Computed values

When NaCl-type magnesium telluride (uniaxial [111] strain of +2%) is calculated with PBE+D3(BJ), the V/N is 25.6 Å^3/atom. As measured, unstrained MgTe (P63mc) has a volume of 33.00 Å³/atom (diffraction). We ran GLLB-SC on Ruddlesden-Popper strontium orthostannate in I4/mmm, #139 ((001) biaxial strain, ε = -1%) and found that its electron band mass is 0.41 m₀. We ran PET-OMat-S (machine-learned potential) on AgCuAl3 in P3m1, #156 and found that its bulk modulus K is 88 GPa. When Al4SbAs3 in P-43m, #215 is calculated with PW91, the Poisson's ratio νH in the Hill approximation is 0.254, the theoretical Vickers hardness (Hv, empirical model) is 5.547 GPa, the longitudinal wave speed cL in a polycrystal is 5.438 km/s, the isotropic aggregate VS is 3.122 km/s and the θD^el is 352.9 K. When SrPbTi2O6 in Pmm2, #25 is calculated with GGA-PBE, the a-axis lattice constant is 3.821 angstrom, the cell parameter along the b axis is 7.679 angstrom, the length of lattice vector c is 4.721 angstrom, the theoretical density is 5.832 g cm⁻³, the mean nearest-neighbour (NN) spacing is 1.997 angstrom and the shortest center-to-vertex distance in the Ti coordination polyhedron is 1.759 angstrom. When indium(I) iodide in Fm-3m, #225 is calculated with SCAN, the calculated Eg is 1.50 eV. We ran GFN1-xTB (tight binding) on Ga2PAs in Cm, #8 (uniaxial [100] strain of +3%) and found that its E_strained − E_unstrained is 5.675 meV/atom and its longitudinal stress in uniaxial tension (+) or compression (−) is 2.605 GPa. We ran SevenNet-l3i5 (machine-learned potential) on thorium dodecaboride in Fm-3m, #225 (at 5 GPa) and found that its V/N is 8.2 Å^3/atom.